{"compound": "TiVSn2S8", "space_group": "P-3m1", "system": "biaxially strained by -1.2% in the (0001) plane", "method": "HSE06+D3(BJ)", "magnetic moment per atom [Bohr magnetons per atom]": 0.08}
{"compound": "C2H6Hg", "space_group": "P2_1/c", "system": "pressure: 1 GPa", "method": "LDA", "remark": "doubtful", "reciprocal of the direction-averaged inverse hole effective mass [m0]": 2.631}
{"compound": "Pd5AuCd2", "space_group": "I4/mmm", "method": "SevenNet-l3i5 (machine-learned potential)", "remark": "without LO-TO splitting", "highest optical phonon frequency at Γ [cm^-1]": 181}
{"compound": "In8Pb2AsP3", "space_group": "Pm", "method": "r2SCAN+rVV10", "density of states within about 0.4 eV of the Fermi energy [states/eV per atom]": 0.282}
{"compound": "CaIrNi", "space_group": "Imma", "method": "r2SCAN", "lattice parameter a [Å]": 5.147, "unit-cell edge length b [Å]": 5.194, "unit-cell edge length c [Å]": 7.379, "density [g/cm3]": 9.798, "average distance from each atom to its closest neighbor [Å]": 2.733}
{"compound": "LiNiNO4", "space_group": "Pnma", "method": "PBE+U", "atomic volume [Å3/atom]": 11.8}
{"compound": "Cd3S2Te", "space_group": "Cm", "method": "r2SCAN", "reciprocal of the direction-averaged inverse hole effective mass [m0]": 0.293}
{"compound": "Ni6InGaN", "space_group": "P4/nmm", "method": "PBEsol", "atomic volume [Å3/atom]": 11.2}
{"compound": "Mn3Fe6Ni4Pd2", "space_group": "P-1", "method": "PBEsol", "remark": "doubtful", "density [g/cm3]": 9.535, "average distance from each atom to its closest neighbor [Å]": 2.445, "lattice parameter a [Å]": 4.303, "unit-cell edge length b [Å]": 4.312, "unit-cell edge length c [Å]": 10.37, "⟨d⟩ from the Pd site to its 12 NNs [Å]": 2.533}
{"compound": "Sc3BiN", "space_group": "Pm-3m", "system": "at the lattice parameters of Sc3InN", "method": "PET-OMat-S (machine-learned potential)", "incompressibility [GPa]": 101}
{"compound": "WAlO4", "space_group": "Cmmm", "method": "r2SCAN", "ΔHf [eV per atom]": -2.69}
{"compound": "Ag2VPO6", "space_group": "C2/m", "system": "biaxially strained by +2% in the (100) plane", "experiment": "Ag2VPO6 (C2/m): a = 12.431, b = 6.298, c = 6.3 Å (single crystal, single-crystal X-ray diffraction, on the paper's own axes)", "method": "HSE06", "lattice parameter a [Å]": 12.46, "unit-cell edge length b [Å]": 6.382, "unit-cell edge length c [Å]": 6.521, "density [g/cm3]": 5.046, "average distance from each atom to its closest neighbor [Å]": 1.711, "distance from vanadium to the closest atom in its first coordination shell [Å]": 1.606}
{"compound": "ordered MnSe0.5Te0.5", "space_group": "Cm", "method": "r2SCAN", "reciprocal of the direction-averaged inverse hole effective mass [m0]": 0.714, "maximum spin magnetic moment on a single atom [Bohr magnetons]": 4.437}
{"compound": "NaHSe", "space_group": "P2_1/m", "method": "BEEF-vdW", "calculated Eg [eV]": 2.53}
{"compound": "LuLa3O", "space_group": "Pm-3m", "method": "PBEsol", "atomic volume [Å3/atom]": 26.0}
{"compound": "ordered VSi0.5Ge0.5", "space_group": "Pmmm", "system": "at the lattice parameters of Ti2SiGe", "method": "r2SCAN", "density of states within about 0.2 eV of the Fermi energy [states/eV per atom]": 0.836, "Fermi-surface average of vF [10⁵ m/s]": 4.052}